Calculated properties

NiTiF8 in Cmm2, No. 35, no spin by r2SCAN+rVV10 → calculated E_gap 1.48 eV
Sc2Ru3RhAl4 in P4mm by r2SCAN → K0 164 GPa
Ce2Gd4NiO12 in P-1 by r2SCAN → shear modulus 71 GPa, Young's modulus (Y) 185 GPa
KNaBa7Al12O24Te in R3m, No. 160 by r2SCAN → net magnetization 0.00 Bohr magnetons per atom
BaSiO3 in R-3m by r2SCAN → theoretical density 5.98 g/cc, E_hull (compound itself excluded from the hull) 256 meV per atom, atomization energy per atom 6.03 eV atom⁻¹; vs experimental value: BaSiO3 (P212121): density 4.4 g/cm³
Hf2Si2AsTe in Pmna, No. 53 by r2SCAN → net magnetization 0.00 Bohr magnetons per atom
SrSi4O9 in C2/m by r2SCAN → E_form -3.07 eV atom⁻¹
spinel MgSc2Se4 by HSE06 → calculated min. direct gap 2.02 eV, calculated band-gap energy (incl. SOC) 1.86 eV; vs experimental value: band gap 2.3 eV (powder, optical absorption), optical gap 2.3 eV (a weak edge, below a stronger one near 2.8 eV, at 295 K, from a Tauc plot of absorption, on a powder)
Zr4CuAl7 in P-3m1, No. 164 by r2SCAN → cell volume per atom 17.3 Å³/atom
BiRuS in Pbca, (010) surface by r2SCAN → surface energy σ 0.93 J/m²
ordered Hg0.5Cd0.5F2 in P4/mmm, No. 123 by DD-RSH-CAM with spin-orbit coupling → calculated E_gap 6.22 eV
Mg2Pd5Te in Pbam, No. 55 by r2SCAN → K0 125 GPa